First-principles data

1. Cr2W2CN3 in P-6m2, neutral native C interstitial, 32-atom host supercell, chemical potentials taken from the elemental phases: TM (remark: doubtful: it includes the strain energy of another functional's geometry) E_form 3.29 eV
2. Zr4O in Pm-3m, neutral O vacancy, supercell size: 40 atoms: AM05 average DOS within approximately ±0.4 eV of the Fermi level 0.919 states/eV per atom
3. NbV2TiO8 in Pm: PBEsol lattice constant a 6.077 Å, lattice parameter b 3.872 Å, cell parameter along the c axis 8.563 Å, D_calc 3.054 g/cm³, mean NN distance 1.838 Å, conventional unit-cell parameter β 90.00 degrees
4. Ru3IrCu2Al6 in P4/mmm, neutral Ir vacancy, 48-atom cell, from the pure elements: PBEsol E_form 1.50 eV
5. Pb2NaRbSbAs in Cm: PET-MAD-S 1.6 (machine-learned potential) K_0 22 GPa
6. Y2Ag2S2TeSe in P1: PBEsol volume per atom 23.3 Å^3/atom
7. Al16Rh7Ti6 in Fm-3m, neutral Ti vacancy, supercell size: 29 atoms: r2SCAN average outward movement of the atoms coordinating the defect site 0.010 Å, largest host-atom relaxation distance 0.451 Å
8. MoWCo4Ni2 in Cmmm: HSE06 formation energy from the elements 0.44 eV/atom
9. (001)-oriented Sn2Au3Ge2 surface in C2/m, 6.2 Å thick film: PBEsol mean NN distance 2.611 Å, slab thickness between the outermost nuclei 3.742 Å, minimum interatomic distance 2.516 Å
10. Ag3K2RbC6 in C2/m: HSE06 theoretical bandgap 3.41 eV
11. GaIn3NAs3 in P1: AM05 average DOS within approximately ±0.4 eV of the Fermi level 0.100 states/eV per atom
12. Cu2BaGeS4 in P3121: r2SCAN lattice constant a 6.226 Å, cell parameter along the c axis 15.46 Å; vs expt.: a = 6.209 Å (single crystal, 296 K, single-crystal X-ray diffraction)
13. NbRuO4 in I41md: PBEsol (remark: doubtful) K_0 255 GPa
14. (100)-oriented NbAgRb2S4 surface in Fddd, 5.8 Å thick film: HSE06 theoretical E_g (direct) 1.082 eV
15. Cu4RbSe3 in P4/mmm, Au-on-Cu substitution, on 1 of 16 sublattice sites: r2SCAN lattice constant a 4.035 Å, cell parameter along the c axis 10.12 Å, average nearest-neighbor distance at the 9-coordinate dopant site 2.929 Å, per-atom volume change ΔV/V_0 2.260 %
16. Au2Pd5Sb in I4/mmm: HSE06 average DOS within approximately ±0.2 eV of the Fermi level 0.319 states/eV per atom
17. magnesium orthotitanate in P4122, As-on-Mg substitution (6-fold site), on 1 of 8 sublattice sites: r2SCAN total spin moment m_s of the cell 1 μ_B, largest atomic spin magnetic moment 0.627 μ_B
18. (11-20)-oriented Al2Ga2BAs5 surface in R3m, 5.8 Å thick film: r2SCAN E_vac − E_VBM 4.89 eV
19. AuK2Rb2Br2Cl in P2/m: r2SCAN K_0 15 GPa
20. W2AgYO8 in C2/m, neutral O vacancy (site 3 of 5), supercell size: 24 atoms: RS-DDH theoretical E_gap (HOMO-LUMO) 2.732 eV
21. ZrNiCuAl in F-43m, (110) surface, 8.6 Å film: r2SCAN workfunction 3.96 eV
22. Co3Ni in Pm-3m: r2SCAN magnetic moment 1.55 Bohr magnetons per atom
23. Rb2H2SeO2Cl4 in Cmc21, neutral H vacancy (site 1 of 2), 44-atom cell: r2SCAN total spin moment m_s of the cell 1 μ_B, largest atomic spin magnetic moment 0.353 μ_B
24. Ni9Hf2Mg in C2/m, Co-on-Ni substitution (site 2 of 3), on 1 of 27 sublattice sites: r2SCAN average DOS within approximately ±0.4 eV of the Fermi level 0.849 states/eV per atom, spin polarisation near the Fermi level -29.11 %, total spin moment m_s of the cell 6.611 μ_B, largest atomic spin magnetic moment 1.931 μ_B